Compound & Symmetry & System & Method & V/N [Å³/atom] & lab value \\
\hline
Ba16 Mn7 O32 V1 & No. 12 & - & r2SCAN+U & 15 & - \\
Sn5 Te7 & No. 12 & - & GGA-PBEsol & 31 & - \\
Cd31 Se32 Ti1 & No. 221 & - & r²SCAN & 23 & - \\
As1 Nd5 S4 & No. 87 & - & r²SCAN & 25 & - \\
Fe2 Mn13 & No. 2 & - & r²SCAN & 14 & - \\
Si1 Ta2 V3 & No. 194 & - & GGA-PBEsol & 14 & - \\
Ge4 Ni7 & No. 63 & - & r²SCAN & 12 & - \\
Mg1 O12 Sc2 Zr4 & No. 2 & - & r²SCAN & 12 & - \\
B2 ScRu & No. 221 & - & GGA-PBEsol & 16 & volume 16.43 Å³/atom (diffraction) \\
As1 K1 Mg1 O4 & No. 33 & - & r²SCAN & 16 & - \\
Be26 Bi1 Se27 & No. 216 & - & r²SCAN & 18 & - \\
B2 La5 N6 & No. 12 & - & r²SCAN & 16 & volume 15.60 Å³/atom (diffraction) \\
In3 Tm5 & No. 193 & - & r²SCAN & 28 & - \\
Ba7 O32 W8 Zn1 & No. 82 & without spin polarization & B3LYP & 17 & - \\
Ir1 Nd2 & No. 62 & - & r²SCAN & 27 & - \\
Th2S3-type Ti$_2$O$_3$ & No. 62 & - & r²SCAN & 9 & Ti2O3 (R-3c): volume 10.44 Å³/atom (diffraction) \\
B3 La1 O10 Sr4 & No. 8 & - & r²SCAN & 15 & - \\
Rb2Bi4Se7 & P21/m & - & r2SCAN+rVV10 & 32 & - \\
Ag1 Cd1 Sb1 & No. 216 & - & r2SCAN+rVV10 & 24 & - \\
Al2 Ca1 O16 Si6 & No. 1 & - & r²SCAN & 14 & - \\
Ba1 C16 Lu7 Nb8 & No. 2 & without spin polarization & r²SCAN & 13 & - \\
Mg2 Te3 Zn1 & No. 9 & - & SCAN & 32 & - \\
Ni1 Rh2 Tb2 & No. 64 & - & GGA-PBEsol & 18 & - \\
Hf1 O6 Y3 & No. 11 & - & GGA-PBEsol & 13 & - \\